When tetragonal Cu₂CrSnS₄ (I-42m, no. 121) is calculated with PBE (remark: without LO-TO splitting), the highest-frequency Γ mode without LO–TO splitting is 360 1/cm.

We ran r2SCAN on cubic hafnium(IV) oxide (remark: without LO-TO splitting) and found that its highest-frequency Γ mode without LO–TO splitting is 593 1/cm. In experiments on HfO2 (monoclinic, P21/c), the highest zone-centre phonon is 774 cm⁻¹ (highest Raman-active mode, Raman spectroscopy).

We ran PBEsol on cubic RuGe (Pm-3m, no. 221) (in the unit cell of RuSi) (remark: without LO-TO splitting) and found that its highest-frequency Γ mode without LO–TO splitting is 222 1/cm.

We ran non-SCC DFTB (tight binding) on beta-quartz silicon(IV) oxide (under biaxial strain of +3% in the (10-10) plane, other dimensions fixed) (remark: without LO-TO splitting) and found that its highest-frequency Γ mode without LO–TO splitting is 1147 1/cm. When unstrained SiO2 (rutile (stishovite), P42/mnm) is measured, the highest zone-centre phonon is 967 cm⁻¹ (Raman scattering).

We ran PET-OMAD-S (machine-learned potential) on tetragonal TeMoO₆ (P4mm, no. 99) (in the unit cell of WMoO₆) (remark: without LO-TO splitting) and found that its highest-frequency Γ mode without LO–TO splitting is 1006 1/cm.

When trigonal Te (P3121) (+1.5% biaxial strain in the (11-20) plane, other dimensions held) is calculated with LDA (remark: without LO-TO splitting), the highest-frequency Γ mode without LO–TO splitting is 123 1/cm. As measured, unstrained Te (crystalline tellurium, P3121) has a highest zone-centre phonon of 142 cm⁻¹ (Raman scattering).

When In5PAs4 (R3m) is calculated with PBE+D4 (remark: without LO-TO splitting), the highest-frequency Γ mode without LO–TO splitting is 310 1/cm.

When wurtzite Si₀.₅Ge₀.₅ (P6₃mc, no. 186) ([11-20] axis strained uniaxially by -2.4%) is calculated with GFN1-xTB (tight binding) (remark: without LO-TO splitting), the highest-frequency Γ mode without LO–TO splitting is 345 1/cm. Experiment gives Si0.5Ge0.5 (diamond-type random alloy, Fd-3m) a highest zone-centre phonon of 490 cm⁻¹ (film, 300 K, Raman scattering).

We ran PET-OMat-S (machine-learned potential) on orthorhombic ScV₂CoH₆ (Amm2, no. 38) (remark: without LO-TO splitting) and found that its highest-frequency Γ mode without LO–TO splitting is 1889 1/cm.

We ran MACE-MPA-0 (machine-learned potential) on tetragonal Sr₂RuPbO₆ (P4/mmm, no. 123) (remark: without LO-TO splitting) and found that its highest-frequency Γ mode without LO–TO splitting is 725 1/cm.

When tetragonal CsN₂ (I4/mmm, no. 139) (in the unit cell of CsO₂) is calculated with LDA (remark: without LO-TO splitting), the highest-frequency Γ mode without LO–TO splitting is 1962 1/cm.

When hexagonal Ti₃TaNb₂C₆ (P-6m2, no. 187) is calculated with PET-OMat-S (machine-learned potential) (remark: without LO-TO splitting), the highest-frequency Γ mode without LO–TO splitting is 827 1/cm.

We ran PET-OMat-S (machine-learned potential) on tetragonal TaVS₈ (P422, no. 89) (remark: without LO-TO splitting) and found that its highest-frequency Γ mode without LO–TO splitting is 389 1/cm.

When tetragonal MnFe₂Ni₉ (P4/mmm, no. 123) is calculated with PET-OMat-S (machine-learned potential) (remark: without LO-TO splitting), the highest-frequency Γ mode without LO–TO splitting is 283 1/cm.

We ran GFN1-xTB (tight binding) on rhombohedral ordered Zr₀.₂Ti₀.₈N (R-3m, no. 166) (remark: without LO-TO splitting) and found that its highest-frequency Γ mode without LO–TO splitting is 491 1/cm.

When rock salt yttrium(III) nitride (Fm-3m, no. 225) is calculated with PBEsol (remark: without LO-TO splitting), the highest-frequency Γ mode without LO–TO splitting is 186 1/cm.

When MgCu3O4 (P3m1) is calculated with MACE-MPA-0 (machine-learned potential) (remark: without LO-TO splitting), the highest-frequency Γ mode without LO–TO splitting is 536 1/cm.

We ran MACE-MPA-0 (machine-learned potential) on tetragonal KYHf₂O₆ (P4/mmm, no. 123) (remark: without LO-TO splitting) and found that its highest-frequency Γ mode without LO–TO splitting is 813 1/cm.

When cubic TiPd₃ (Pm-3m, no. 221) (in the unit cell of TiRh₃) is calculated with PBEsol (remark: without LO-TO splitting), the highest-frequency Γ mode without LO–TO splitting is 247 1/cm.

We ran MACE-MPA-0 (machine-learned potential) on rhombohedral sodium bismuth disulfide (NaBiS₂) (R-3m, no. 166) (remark: without LO-TO splitting) and found that its highest-frequency Γ mode without LO–TO splitting is 246 1/cm.

When Ba2PbSnO6 (Fm-3m) is calculated with LDA (remark: without LO-TO splitting), the highest-frequency Γ mode without LO–TO splitting is 729 1/cm.

We ran PBEsol on tetragonal MoPb₂ (I4/mmm, no. 139) (remark: without LO-TO splitting) and found that its highest-frequency Γ mode without LO–TO splitting is 150 1/cm.

When monoclinic ScVMo₂ (P2/m, no. 10) (ε_biax = +3% in the (010) plane) is calculated with PBEsol (remark: without LO-TO splitting), the highest-frequency Γ mode without LO–TO splitting is 283 1/cm.

When yuanjiangite (AuSn) ([11-20] axis strained uniaxially by -2%) is calculated with r2SCAN (remark: without LO-TO splitting), the highest-frequency Γ mode without LO–TO splitting is 154 1/cm.